Simulation summary

monoclinic ordered HfTa0.5Nb0.5Re (space group C2/m) was studied in DFT (PBEsol), where its computed electronic band gap equals 0.0 eV. Within DFT (PBE), hexagonal ordered Ta0.4Nb0.6N (space group P-6m2) is found to have a unit-cell edge length a of 2.957 angstrom and a lattice constant c of 14.45 angstrom. Within hybrid DFT (HSE06), the (11-20) surface of rhombohedral sodium bismuth disulfide (NaBiS2) (space group R-3m) (d_slab = 6.1 Å) is found to have a computed E_g^dir of 1.009 eV. As measured, NaBiS2 (alloy, Fm-3m) has a band gap of 1.4 eV (nanostructure, optical absorption). Within PW91, the (10-11) surface of In2S3 (space group R-3c) (11.0 Å film) is found to have an ionization potential of 6.4 eV.